DFT results

Calculations on ScTe (scandium monotelluride) [P6_3/mmc, #194] (pressure: 3 GPa) with MS2 yield an atomic volume of 24.0 A^3/atom. As measured, ScTe (P63/mmc) at ambient pressure has a volume of 24.71 Å³/atom (293 K, diffraction). Calculations on CaMgPd2Si2 [P-3m1, #164] with DFT-r2SCAN yield an E_f of -0.69 eV/atom. With DFT-PBEsol, we obtain for RbLi2Bi [R3m, #160] an average DOS within approximately ±0.2 eV of the Fermi level of 0.054 states/eV per atom, a Voigt–Reuss–Hill shear modulus of 7.09 GPa, a Hill-averaged Young's modulus of 18.42 GPa, an elastic stiffness c11 of 47.08 GPa, an elastic stiffness c12 of 7.38 GPa and an elastic stiffness c13 of 0.87 GPa. With r2SCAN+D3(BJ), we obtain for BaSiF6 [Fm-3m] (+4.5% biaxial strain in the (001) plane) a total (electronic + ionic) dielectric constant of 6.2. Calculations on Zr2GaP [R-3m] with OFR2 yield an average DOS within approximately ±0.2 eV of the Fermi level of 0.268 states/eV per atom and a Fermi velocity averaged over the Fermi surface of 3.674 10⁵ m/s. With rev-vdW-DF2, we obtain for BaCO3 [R3m] (+0.5% biaxial strain in the (0001) plane) an energy relative to the unstrained structure of 0.184 meV/atom and a ⟨σ∥⟩ (tension positive) of 0.486 GPa. Calculations on ordered BeZn2STe0.5Se1.5 [C2, #5] with DFT-r2SCAN yield an E_f of -0.83 eV/atom. Calculations on HfPt3S8 [P-3m1, #164] with MVS yield a CBM effective mass of 0.63 m_e. With r2SCAN+SOC, we obtain for La3CuGe3 [Imm2, #44] (biaxial ε∥ = -1%, (001) plane) a computed VBM–CBM gap of 0.00 eV. Calculations on CrTiWN3 [P3m1, #156] with DFT-HSE06 yield an atomic volume of 9.2 A^3/atom. Calculations on Pd3Al [I4/mcm, #140] with BEEF-vdW yield an atomic volume of 15.3 A^3/atom. Calculations on ordered GaTe0.75Se0.25 [P3m1, #156] (pressure: 6 GPa) with r2SCAN+D3(BJ) (remark: without LO-TO splitting) yield a maximum zone-center phonon frequency (no LO-TO splitting) of 323 1/cm. Calculations on Ba2AlTaO6 (barium aluminum tantalate) [Fm-3m, #225] with DFT-HSE06 yield a computed VBM–CBM gap of 5.23 eV. Calculations on Ti3Pt3Pb2Si [P3m1, #156] with DFT-PBEsol yield a θD^el of 272.5 K. With PET-OMat-S (machine-learned potential), we obtain for ordered In0.2Ga0.4Al0.4P [R3m, #160] an elastic stiffness c44 of 38.73 GPa, a Poisson's ratio νH in the Hill approximation of 0.254, a Vickers hardness (empirical model) of 6.578 GPa, a polycrystalline longitudinal elastic wave velocity vl of 6.138 km/s, a transverse elastic wave velocity in the polycrystal of 3.524 km/s and a θD^el of 416.4 K. With DFT (LDA), we obtain for ordered Mg0.75Zn0.25Se0.5Te0.5 [R3m, #160] an E_f of -0.88 eV/atom.